PBE+D3(BJ) predicts that sphalerite ZnTe (-0.8% biaxial strain in the (001) plane) has a volume of 28.4 Å^3/atom. Experiment gives unstrained ZnTe (F-43m) a volume of 28.22 Å³/atom (diffraction).

LDA gives NbRu₂Al (Fm3̄m, No. 225) an electronic DOS in a window of about ±0.2 eV centered on the Fermi energy of 0.087 states/eV per atom.

r2SCAN predicts that Ba (Im-3m) (at 4.5 GPa) has a calculated E_gap of 0.00 eV. In the lab, Ba (Im-3m) at ambient pressure shows a band gap of 0 eV (a metal, no gap).

HSE06@PBE gives GaAl₃N₄ (P3m1, No. 156) a calculated smallest direct gap of 4.720 eV. When Al0.75Ga0.25N (alloy, wurtzite, P63mc) is measured, the band gap is 5.25 eV (film, 300 K, deep-UV photoluminescence).

PBEsol gives B2PSb (R3m) (-3% uniaxial strain along [0001]) a volume of 14.3 Å^3/atom.

PBE0 gives zinc-blende ZnS (F-43m) a calculated smallest direct gap of 4.224 eV. In experiments on it, the band gap is 3.6 eV (β, 0 K).

r2SCAN predicts that B27-TiB has an electronic DOS in a window of about ±0.2 eV centered on the Fermi energy of 0.458 states/eV per atom.

PET-OMAD-S (machine-learned potential) predicts that InBN₂ (P4̄m2, No. 115) (remark: without LO-TO splitting) has a highest optical phonon frequency at Γ of 888 cm⁻¹.